First-principles data

GGA-PBEsol run on cubic FeNi2O4 (Fd-3m, no. 227), biaxial ε∥ = +1.5%, (001) plane (remark: doubtful) finished: cell volume per atom = 9 Å³/atom
LAK run on tetragonal Ba2RuSnO6 (P4/mmm, no. 123) finished: cell volume per atom = 14 Å³/atom
MACE-MPA-0+D3(BJ) (machine-learned potential) run on trigonal ordered WS0.25Se1.75 (P3m1, no. 156), -2% strain applied along the [11-20] axis finished: cell volume per atom = 20 Å³/atom
PET-OMAD-S (machine-learned potential) run on orthorhombic ordered In0.6Al0.4P0.4Sb0.6 (Imm2, no. 44) finished: cell volume per atom = 28 Å³/atom
MACE-MPA-0 (machine-learned potential) run on cubic double perovskite Ba2MgOsO6, under 3 GPa finished: cell volume per atom = 13 Å³/atom
PET-OMat-S (machine-learned potential) run on zinc-blende cadmium sulphide (F-43m, no. 216) finished: cell volume per atom = 26 Å³/atom [experimental value: volume = 24.81 Å³/atom (diffraction)]
GGA-PBEsol run on NbCo (Pm-3m), +0.5% uniaxial strain along [111] finished: cell volume per atom = 14 Å³/atom
GGA-PBEsol run on monoclinic HfVO4 (Pc, no. 7), biaxial ε∥ = -0.75%, (010) plane finished: cell volume per atom = 10 Å³/atom